Calculated properties

Formula	Space group	Theory	Remark	Result	measured
Cs4NiOF4	I4/mmm, tetragonal	r²SCAN+U	-	maximum local magnetic moment 1.68 μ_B; saturation magnetization 0.00 T; energy by which FM order is favored over the best competing order -76.5 meV per magnetic atom	-
Li3AlN2	Ibam, orthorhombic	r2SCAN meta-GGA	-	crystallographic density Dx 2.27 g cm⁻³; ΔE vs. competing phases 51 meV atom⁻¹; atomization energy per atom 3.93 eV/atom	Li3AlN2 (antifluorite type, Ia-3): density = 2.33 g/cm³
RaCu2S2	I4/mmm, tetragonal	r2SCAN meta-GGA	-	V/N 20.0 Å³/atom	-
AuSbTe	C2/c	r2SCAN meta-GGA	-	formation energy -0.14 eV/atom	-
Hg2Au4S3	Ibam, orthorhombic	HSE06 hybrid DFT	-	calculated minimum direct band gap 1.33 eV	-
LiAsTeS	Pm, monoclinic	r²SCAN+D4	-	net spin moment 0.00 Bohr magnetons per atom	-
CaBe2O3	Cmc21	HSE06 hybrid DFT	-	formation energy -2.87 eV/atom	-
Sc2O2S	P-3m1	r2SCAN meta-GGA	-	net spin moment 0.00 Bohr magnetons per atom	-
Ba2ThO4	C2/m	r2SCAN meta-GGA	-	V/N 20.1 Å³/atom	-
Cd2Os(CN)6	P-31m, trigonal	r2SCAN meta-GGA	-	crystallographic density Dx 4.09 g cm⁻³; ΔE vs. competing phases 114 meV atom⁻¹; atomization energy per atom 5.54 eV/atom	-
Rb3Mo2NBr6	I4/mmm, tetragonal	r²SCAN+U+rVV10	the magnetic order is undecided	maximum local magnetic moment 1.55 μ_B; saturation magnetization 0.18 T; magnitude of the spin polarisation of the Fermi-level density of states 100 %; energy by which FM order is favored over the best competing order 0.0 meV per magnetic atom	-
B1 TiO	-	DFT (PBE)	-	V/N 9.8 Å³/atom	volume = 9.89 Å³/atom (diffraction)
Be11C4N2	P6_3mc, hexagonal	r2SCAN meta-GGA	-	net spin moment 0.00 Bohr magnetons per atom	-
(H3O)2Sr(SO4)2	R-3, rhombohedral	r²SCAN+rVV10	-	V/N 9.6 Å³/atom	-
rhombohedral perovskite KNbO3	-	HSE06 hybrid DFT	-	calculated minimum direct band gap 4.62 eV	-
C3H5N3S2	P1, triclinic	r²SCAN+D4	-	formation energy 0.10 eV/atom	-